DFT results

1. AgCa2Br5 [#15]: PBEsol computed smallest direct gap 2.076 eV
2. Al2ZnGeO6 [#146], using the Sc2ZnGeO6 cell parameters: HSE06 computed smallest direct gap 4.454 eV
3. KCdF2Br [#123]: LDA computed smallest direct gap 3.086 eV
4. cadmium sulfide [#160]: DD-RSH-CAM computed smallest direct gap 2.689 eV; vs measured: CdS (P63mc): band gap = 2.4 eV (295 K)
5. Sr2HfSnO6 [#12]: WC computed smallest direct gap 4.155 eV
6. AgAlSe2O8 [#12]: HSE06 computed smallest direct gap 3.955 eV
7. magnesium telluride [#136], under an applied pressure of 4 GPa: evGW@r2SCAN (remark: doubtful: the result may have an error that comes from the set-up or the analysis) computed smallest direct gap 1.577 eV; vs measured: MgTe (F-43m) at ambient pressure: band gap = 3.6 eV
8. ordered Hg0.25Cd0.75Se0.25Te0.75 [#156]: r2SCAN50+SOC computed smallest direct gap 2.553 eV
9. ordered AgCl0.75Br0.25 [#121], -0.75% [001] uniaxial strain: HSE06 computed smallest direct gap 2.632 eV
10. Sr2YAgS4 [#10], using the Sr2YAgSe4 cell parameters: HSE06 computed smallest direct gap 2.697 eV
11. Cd3HgTe4 [P-4m2]: HSE06@PBE computed smallest direct gap 1.043 eV; vs measured: Cd0.75Hg0.25Te (alloy, F-43m): optical gap = 1.03 eV (film, electrodeposited, annealed at 300 C, optical absorption)
12. ordered Cd0.5Zn0.5In2O4 [#160], under biaxial strain of +1.6% in the (0001) plane, other dimensions fixed: r²SCAN computed smallest direct gap 0.871 eV
13. solid hydrogen peroxide (HO): DD-r2SCANH computed smallest direct gap 10.50 eV
14. ordered In0.8Ga0.2P [#82], uniaxial strain ∥ [100]: -4.5%, transverse dimensions constant: LDA computed smallest direct gap 0.765 eV; vs measured: unstrained In0.8Ga0.2P (alloy, F-43m): band gap = 1.54 eV (single crystal, 300 K, direct, absorption)
15. CuAgZnSiSTe3 [P1], +1.6% biaxial strain in the (001) plane, other dimensions held: PBEsol computed smallest direct gap 0.177 eV
16. RbCdClBr2 [#11], (001) in-plane biaxial strain of -1.5%: HISS computed smallest direct gap 4.925 eV
17. GeSe [R-3m], on the lattice of GeTe: HSEsol+SOC computed smallest direct gap 0.748 eV; vs measured: unstrained GeSe (orthorhombic layered, Pnma): smallest direct gap = 1.21 eV (300 K, photoreflectance)
18. Mg2HgZnSe4 [P3m1]: rev-vdW-DF2 computed smallest direct gap 0.536 eV
19. BaMg2As2 [Fddd]: LC-ωPBE computed smallest direct gap 5.521 eV
20. Sc2O2S [P-3m1], -3% uniaxial strain along [0001]: QSGW computed smallest direct gap 4.866 eV
21. cubic perovskite CsHgF3 [Pm-3m]: HSE06@PBE computed smallest direct gap 4.968 eV
22. ordered TiS0.5Se0.5Te [#6], using the Hf2SSeTe2 cell parameters: r2SCAN+D3(BJ) (remark: doubtful: the gap is so narrow that the bands may be crossed or inverted) computed smallest direct gap 0.121 eV
23. AuCuF6 [#148]: r²SCAN (remark: doubtful: the gap is so narrow that the bands may be crossed or inverted) computed smallest direct gap 0.347 eV
24. RbLiCd3O4 [#8]: HSE06 computed smallest direct gap 2.090 eV